Computed values

At the MS-PBEl level, Au$_5$Ag$_4$Bi in P3m1, No. 156 (remark: doubtful: it includes the strain energy of another functional's geometry) shows a formation energy of 0.1 eV per atom.
According to GGA-PBEsol, Mn$_2$InN in P6$_3$/mmc, No. 194 (remark: not the ground state) has a lowest optical phonon frequency at Γ (imaginary shown as negative) of 67.84 cm^-1.
At the GGA-PBEsol level, ZrW$_2$AlC$_2$ in P6$_3$/mmc, No. 194 shows a V/N of 13 Å³/atom.
At the rev-vdW-DF2 level, Al$_3$PSeS$_2$ in Cm, No. 8 shows an electron effective mass m* of 0.34 m_e.
At the PET-OMAD-S (machine-learned potential) level, La4SSe5 in Immm shows a bulk elastic modulus of 43 GPa.
At the DFT-LDA level, SrIr$_2$SiGe in I4mm, No. 107 shows a density of electronic states g(E) within roughly 0.2 eV on either side of the Fermi level of 0.274 states/eV per atom.
At the HSE12s+SOC level, Rh$_5$Al$_3$ in Cmmm, No. 65 shows a computed energy band gap of 0.0 eV.
At the mBEEF level, Cs$_2$NaFeBr$_6$ in Fm-3m, No. 225 (remark: not the ground state) shows a formation energy of -1.5 eV per atom.
According to WC, HgPbSe in P4/nmm, No. 129 (remark: doubtful) has a spectral reflectance at 589 nm of 59.27 %, an optical constant n at 589 nm of 5.181 and an extinction coefficient k at 589 nm of 3.561.
At the r2SCAN+rVV10 level, CuInI$_4$ in C2/m, No. 12 (remark: doubtful: it includes the strain energy of another functional's geometry) shows a formation energy of -0.7 eV per atom.
At the GGA-PBEsol level, HfZrTi2V2Ru2 in P-4m2 shows a magnetic moment of 0.0 Bohr magnetons per atom.
According to GGA-PBEsol, RhCu$_3$Pd$_2$ in P4/mmm, No. 123 has a magnetic moment of 0.1 Bohr magnetons per atom.
According to r²SCAN, Rb$_2$K$_2$CdBi$_2$ in R-3m, No. 166 has a formation energy of -0.5 eV per atom.
At the MS1 level, Au$_3$Ag in I4/mmm, No. 139 shows a V/N of 17 Å³/atom.
At the rVV10 level, AsSBr in P-1, No. 2 (remark: without LO-TO splitting) shows a highest Γ-point phonon frequency of 309 cm^-1.
According to GGA-PBEsol, C15 ScNi$_2$ (at 5 GPa) has a density of electronic states g(E) within roughly 0.2 eV on either side of the Fermi level of 0.681 states/eV per atom.
At the GGA-PBEsol level, Ca$_2$SiTe$_4$ in Imma, No. 74 (Imma order with 62% unlike pairs) shows a V/N of 29 Å³/atom.
According to PET-OMAD-S (machine-learned potential), LiVSe$_2$ in R3m, No. 160 (+1.5% biaxial strain in the (0001) plane) has a strain energy per atom of 3.339 meV atom⁻¹ and an average in-plane stress (tensile positive) of 2.260 GPa.
At the GGA-PBEsol level, MgCdGe$_2$O$_4$ in Pmm2, No. 25 shows a formation energy of -1.4 eV per atom.
At the MACE-MPA-0 (machine-learned potential) level, Pb$_5$SnZnS$_7$ in R3m, No. 160 shows a formation energy of -0.5 eV per atom.
Experimentally, Sc2O3 (Ia-3) has a volume of 11.96 Å³/atom (diffraction). At the CHGNet 0.3.0 (machine-learned potential) level, scandium oxide in R-3, No. 148 shows a V/N of 13 Å³/atom.
At the DD-r2SCANH level, MgMnTeO$_6$ in P312, No. 149 (remark: not the ground state) shows a computed energy band gap of 4.3 eV.
At the rev-vdW-DF2 level, HfZrSeTe$_5$ in Pm, No. 6 shows a formation energy of -0.7 eV per atom.
According to r²SCAN, Co6HfZrTiSi6 in Fmm2 has a formation energy of -0.7 eV per atom.